NaCl-type ZrS by PET-OMat-S (machine-learned potential) → formation energy from the elements -1.38 eV per atom
AlGa3P3As in R3m, #160, -4.5% biaxial strain in the (11-20) plane by DFT-PBEsol → electron effective mass m* 0.34 m_0
antifluorite K2O, +1.6% uniaxial strain along [111] by PET-OMAD-S (machine-learned potential) → V/N 21.3 A^3/atom; vs lab value: unstrained K2O (Fm-3m): volume = 22.22 Å³/atom (diffraction)
ordered SnS1.5Se0.5 in P3m1, #156, on the lattice of W2S3Se by rev-vdW-DF2 → electronic density of states near the Fermi level (within about 0.2 eV) 0.478 states/eV per atom
Mo6AlGe in Pm-3 by PET-MAD-S 1.6 (machine-learned potential) → isotropic aggregate V_P 6.188 km s⁻¹, S-wave velocity of the polycrystalline material 3.670 km s⁻¹, Debye characteristic temperature from elastic data 489.3 K
ZrGeCl6 in P-31m, #162 by DFT (LDA) → electron effective mass m* 2.19 m_0
Si5Ge2CSn2 in Imm2, #44, at 3 GPa by DFT-PBEsol → d_max from Ge to its first coordination shell 2.405 Å, relative change in volume ΔV/V_0 -3.303 %
wurtzite ZnS in P6_3mc, #186, started as wurtzite by DFT-PBEsol → polycrystalline shear modulus in the Voigt-Reuss-Hill approximation 33.51 GPa, E_Hill 90.22 GPa, elastic stiffness c11 140.8 GPa, elastic stiffness c12 80.25 GPa, elastic stiffness c13 66.16 GPa; vs lab value: shear modulus = 33.3 GPa (single crystal), Young's modulus = 87.3 GPa (single crystal), C11 = 131.2 GPa, C12 = 66.3 GPa, C13 = 45 GPa (single crystal, ultrasonic)
cubic BaTiO3 in Pm-3m, +1% uniaxial strain along [111] by rigid-ion Morse (force field) → ΔE vs. the undeformed cell 1.218 meV atom⁻¹, uniaxial stress σ (positive in tension) 3.039 GPa
ordered ZnSe0.5Te0.5 in R-3m, #166 by PW91 → electronic density of states near the Fermi level (within about 0.2 eV) 0.327 states/eV per atom, mean carrier speed at the Fermi energy 5.868 10⁵ m/s
FeLuLa2O6 in P4/mmm, #123, at 5 GPa by DFT-HSE06 → magnetization M 0.30 μB per atom
wurtzite CdTe in P6_3mc, #186 by r²SCAN0 → theoretical bandgap energy 2.62 eV; vs lab value: CdTe (P63mc): band gap = 1.47 eV (film, UV-Vis absorption)